* cubic spinel zinc gallate: DFT-PBEsol hole mass (harmonic mean over directions) 1.627 m_e
* C5H11NO2 (P2_1/c, monoclinic), at 6 GPa: DFT (LDA) (remark: doubtful) hole mass (harmonic mean over directions) 3.137 m_e
* C18H8N4O2 (C2/m, monoclinic): rVV10 volume 10 Å³/atom [experiment: volume = 10.04 Å³/atom (296 K, diffraction)]
* Sr2RuRhO6 (R-3, rhombohedral): optB88-vdW density of states within about 0.2 eV of the Fermi level 0.260 states/eV per atom, spin polarisation near the Fermi level 8.72 %, largest spin moment on one atom 1.630 μB
* C8H9NSe (P-1, triclinic): PET-OMat-S+D3(BJ) (machine-learned potential) volume 10 Å³/atom
* C16H11BrO (P21/c): rVV10 theoretical band gap 1.8 eV
* In2Ga2S3Te (Pm, monoclinic): PBEsol+D3 (remark: doubtful: it includes the strain energy of another functional's geometry) formation energy -0.5 eV/atom
* Nb6MoRu (Pmmm, orthorhombic): DFT-HSE06 density of states within about 0.2 eV of the Fermi level 0.549 states/eV per atom